r²SCAN run on spinel mercury chromium sulfide finished: volume = 19.5 Å³ per atom
r2SCAN+rVV10 run on sinhalite (MgAlBO4) finished: volume = 8.6 Å³ per atom [experimental value: volume = 8.66 Å³/atom (diffraction)]
r²SCAN run on rhombohedral BiAlO3 (R3c, No. 161) finished: volume = 11.1 Å³ per atom
r2SCANh run on CrTiO4 (I4_1md, No. 109) finished: volume = 9.8 Å³ per atom
r²SCAN run on LaGe (Cmcm) finished: volume = 27.0 Å³ per atom [experimental value: volume = 26.46 Å³/atom (diffraction)]
r²SCAN run on Th2Tc2C3 (C2/m, No. 12) finished: volume = 15.4 Å³ per atom
r2SCAN+rVV10 run on Na2Sn2Se3 (I213) finished: volume = 26.4 Å³ per atom
r2SCAN+U run on cubic double perovskite barium magnesium tungstate finished: volume = 13.4 Å³ per atom [experimental value: volume = 13.32 Å³/atom (diffraction)]
HSE run on TiV2O4 (Fd-3m) finished: volume = 10.9 Å³ per atom
r2SCAN+U run on Na2MoF6 (P-31m, No. 162) finished: volume = 13.4 Å³ per atom
r²SCAN run on MgCr2B2 (I4/mmm, No. 139), ISPIN = 1 finished: volume = 10.3 Å³ per atom
r2SCAN+rVV10 run on AgPt2Se3 (P-3m1, No. 164) finished: volume = 20.3 Å³ per atom